Calculated properties

Formula & Symmetry & System & Method & Remark & Result & observed \\
\hline
Cu2As & P4/nmm & - & DFT (r2SCAN) & doubtful: it includes the strain energy of another functional's geometry & formation energy per atom 0.00 eV per atom & - \\
rock-salt titanium mononitride & - & -2% uniaxial strain along [111] & DFT (PBEsol) & - & bulk resistivity at room temperature 13.6 micro-ohm cm & unstrained TiN (Fm-3m): resistivity 22 μΩ cm (298 K) \\
cubic BAs & F-43m & +2.4% biaxial strain in the (111) plane, other dimensions held & PBE+D2 & - & harmonic average of the effective mass of holes over crystal directions 0.231 m_e; strain energy Es 16.87 meV/atom; average of the two in-plane principal stresses (tension taken as positive) 7.966 GPa & - \\
zinc germanium nitride (ZnGeN2) & R-3m & - & DFT (PBE) & - & cell volume per atom 9.9 Å³ per atom & ZnGeN2 (Pna21): volume 11.40 Å³/atom (diffraction) \\
B2NP & P-4m2 & - & DFT (LDA) & - & harmonic average of the effective mass of holes over crystal directions 0.255 m_e; shear modulus (VRH average) 222.6 GPa; VRH Young's modulus 508.5 GPa; elastic stiffness constant C11 533.1 GPa; elastic stiffness constant C12 35.02 GPa & - \\
Zr4CN3 & P4/mmm & - & PET-OMAD-S (machine-learned potential) & - & cell volume per atom 12.0 Å³ per atom & - \\
defect chalcopyrite Al2HgSe4 & - & - & DFT (LDA) & - & cell volume per atom 24.4 Å³ per atom & volume 24.99 Å³/atom (diffraction) \\
W2TaAg & Cmm2 & - & PBEsol+SOC & - & calculated Eg 0.00 eV & - \\
AlB2-type scandium diboride & P6/mmm & - & DFT (PBE) & - & cell volume per atom 10.1 Å³ per atom & volume 10.08 Å³/atom (diffraction) \\
W2TaMo & P4mm & - & DFT (PBEsol) & - & bulk modulus K 284 GPa & - \\
ZrSiC2 & P3m1 & - & DFT (r2SCAN) & - & formation energy per atom -0.14 eV per atom & - \\
zinc-blende ZnS & F-43m & - & DFT (PBE) & - & calculated direct band gap 2.015 eV & band gap 3.84 eV (β, zincblende) \\
V2TiCN2 & P-6m2 & on the lattice of TiW2CN2 & DFT (PBE) & - & density of electronic states g(E) within roughly 0.2 eV on either side of the Fermi level 0.582 states/eV per atom; spin polarisation of the electronic states near the Fermi level -33.51 %; maximum spin magnetic moment on a single atom 0.614 μ_B & - \\
calcium fluoride (CaF2) & Fm-3m & -1% biaxial strain in the (111) plane & DFT (LDA) & - & harmonic average of the effective mass of holes over crystal directions 1.886 m_e & - \\
Ca4SeO3 & Pm-3m & - & DFT (PBEsol) & - & formation energy per atom -2.43 eV per atom & - \\
AlYScN3 & P3m1 & - & PBEsol on HSE06 bands+SOC & - & one-third of the trace of the electron mobility tensor at 300 K 495.4 cm2/V·s; basal-plane electron mobility at 300 K 498.6 cm2/V·s; mobility of electrons parallel to the c axis at T = 300 K 489.0 cm2/V·s; μh (300 K, directional average) 312.2 cm2/V·s; in-plane (ab) hole mobility at 300 K 211.2 cm2/V·s; hole mobility along the c axis at 300 K 514.1 cm2/V·s & - \\
zinc-blende BP & F-43m & +0.75% biaxial strain in the (110) plane & DFT (PBEsol) & - & bulk modulus K 161 GPa & unstrained BP (F-43m): bulk modulus 172 GPa \\
zinc-blende ZnO & - & +4.5% biaxial strain in the (111) plane & Tersoff (force field) & - & cell volume per atom 12.2 Å³ per atom & unstrained ZnO (P63mc): volume 11.90 Å³/atom (298 K, diffraction) \\
CuAu-type GaInP2 & - & - & DFT (LDA) & - & cell volume per atom 22.0 Å³ per atom & - \\
B3 beryllium selenide & - & -1.2% uniaxial strain along [110] & DFT (PBEsol) & - & shear modulus (VRH average) 54.23 GPa; VRH Young's modulus 133.4 GPa; strain energy Es 1.213 meV/atom; axial stress under uniaxial loading (tensile positive) -1.709 GPa; VRH Poisson's ratio 0.230 & - \\
AlB2-type ZrB2 & P6/mmm & - & WC & - & density of electronic states g(E) within roughly 0.2 eV on either side of the Fermi level 0.104 states/eV per atom & - \\
CrB-type nickel monoboride & - & +3% biaxial strain in the (001) plane & LDA (VWN) & - & density of electronic states g(E) within roughly 0.2 eV on either side of the Fermi level 0.302 states/eV per atom; Fermi-surface average of vF 4.331 10⁵ m/s & - \\
AgCuTi2 & P4/mmm & - & PET-OMAD-S (machine-learned potential) & without LO-TO splitting & highest Γ-point phonon frequency 238 cm^-1 & - \\
ZrInN2 & P4/nmm & 2 + 2 superlattice & DFT (r2SCAN) & - & density of electronic states g(E) within roughly 0.4 eV on either side of the Fermi level 0.171 states/eV per atom & - \\
AlCuNi & I4mm & - & DFT (PBE) & - & cell volume per atom 12.2 Å³ per atom & - \\
Ge3Si & P3m1 & -3% biaxial strain in the (0001) plane & DFT (PBEsol) & - & shear modulus (VRH average) 51.80 GPa; VRH Young's modulus 130.9 GPa; elastic stiffness constant C11 174.9 GPa; elastic stiffness constant C12 64.71 GPa; elastic stiffness constant C13 40.09 GPa; elastic stiffness constant C33 193.0 GPa & - \\
AlBNAs & R3m & +2.4% biaxial strain in the (10-10) plane, other dimensions held & PBEsol+D3 & doubtful: the gap is so narrow that the bands may be crossed or inverted & calculated direct band gap 0.240 eV & - \\
rock-salt barium sulphide & - & - & DFT (r2SCAN) & - & average electron effective mass 0.44 m_e & - \\
K2HCl & P4/mmm & - & DFT (LDA) & - & cell volume per atom 25.9 Å³ per atom & - \\
Cd4Sr & I4/mmm & - & MACE-MPA-0 (machine-learned potential) & - & elastic stiffness constant C44 14.64 GPa; VRH Poisson's ratio 0.372 & - \\
CsCl-type LaCd & Pm-3m & - & WC & - & density of electronic states g(E) within roughly 0.2 eV on either side of the Fermi level 1.300 states/eV per atom; Fermi-surface average of vF 3.353 10⁵ m/s & - \\
AgCuSn & F-43m & - & DFT (PBEsol) & without LO-TO splitting & highest Γ-point phonon frequency 189 cm^-1 & - \\